Calculated properties

[rVV10] BeMgSn₂Sb₄ (space group I-42m, no. 121): lowest optical phonon frequency at Γ (imaginary shown as negative) = 47.87 cm^-1
[GW (G0W0 from r²SCAN)] Sc3Al2N5 (space group R-3m), +3% biaxial strain in the (0001) plane, other dimensions held: theoretical electronic band gap = 1.71 eV
[r2SCAN meta-GGA] AuCuGa₂O₄ (space group P-6m2, no. 187) (remark: without LO-TO splitting): highest optical phonon frequency at Γ = 743 cm^-1
[HSE06 hybrid DFT] Nb₂VMn₃ (space group P4/mmm, no. 123): ΔH_f = 0.54 eV/atom
[GFN1-xTB (tight binding)] SnGeSi₆ (space group Cm, no. 8): volume per atom = 23.2 A^3/atom
[GFN1-xTB (tight binding)] In₅GaN₆ (space group P3m1, no. 156): volume per atom = 16.6 A^3/atom
[DFT (PBEsol)] Ni₃SnN (space group Pm-3m, no. 221): density of states within about 0.2 eV of the Fermi energy = 0.724 states/eV per atom
[DD-RSH-CAM] Rb₂PtSe₂ (space group Immm, no. 71): theoretical electronic band gap = 2.68 eV
[HSE06 hybrid DFT] BaNi₂Si (space group Pmmn, no. 59): density of states within about 0.2 eV of the Fermi energy = 0.299 states/eV per atom
[MACE-MPA-0+D3(BJ) (machine-learned potential)] Hf₂TiS₆ (space group P-3m1, no. 164), biaxial ε_∥ = +2%, (0001) plane (remark: without LO-TO splitting): highest optical phonon frequency at Γ = 332 cm^-1
[DFT (PBEsol)] CaCd2As2 (space group P-3m1): volume per atom = 23.5 A^3/atom; vs experimental value: volume = 23.99 Å³/atom (diffraction)
[DFT (PBEsol)] hexagonal perovskite Ba₅Ta₄O₁₅, under biaxial strain of +3% in the (0001) plane, other dimensions fixed: lowest optical phonon frequency at Γ (imaginary shown as negative) = 33.36 cm^-1, average electronic part of the relative permittivity = 4.760, long-wavelength index of refraction (isotropic average) = 2.182, birefringence Δn (n_e − n_o) = -0.140
[vdW-DF2] In4AsSb3 (space group Pmm2), +2% biaxial strain in the (001) plane: strain energy E_s = 3.684 meV per atom, mean biaxial stress (tension positive) = 0.784 GPa
[r2SCAN meta-GGA] Na₂SnZrSe₄ (space group P2/m, no. 10): ΔH_f = -1.24 eV/atom
[r2SCAN meta-GGA] AuMgBi (space group P3m1) (remark: without LO-TO splitting): highest optical phonon frequency at Γ = 214 cm^-1
[MGGAC] MoAs2 (space group C2/m), +1.5% uniaxial strain along [001]: density of states within about 0.2 eV of the Fermi energy = 0.288 states/eV per atom
[OFR2] CdHgTe₂ (space group Pmc2₁, no. 26): volume per atom = 34.5 A^3/atom
[r2SCAN meta-GGA] CaRh₂AlSi (space group I4mm, no. 107), at a pressure of 5 GPa: density of states within about 0.2 eV of the Fermi energy = 0.403 states/eV per atom
[SevenNet-l3i5 (machine-learned potential)] BaB₂HfO₆ (space group R-3c, no. 167): volume per atom = 13.4 A^3/atom; vs experimental value: BaB2HfO6 (R3c): volume = 13.00 Å³/atom (295 K, diffraction)
[HSE06+D3(BJ)] V₂MoS₅Te (space group P3m1, no. 156): ΔH_f = -0.97 eV/atom
[DFT (PBEsol)] AgSc3As2Se2 (space group P-4m2): ΔH_f = -0.87 eV/atom
[DFT (PBEsol)] Ti₄Mo₃Cu (space group Pmmm, no. 47): volume per atom = 15.0 A^3/atom
[HSE06 hybrid DFT] Sr₂ZrTiO₆ (space group C2/m, no. 12): theoretical electronic band gap = 4.18 eV
[SCAN+rVV10] GeSi₂ (space group P-3m1, no. 164), biaxial ε_∥ = -3%, (0001) plane: volume per atom = 19.6 A^3/atom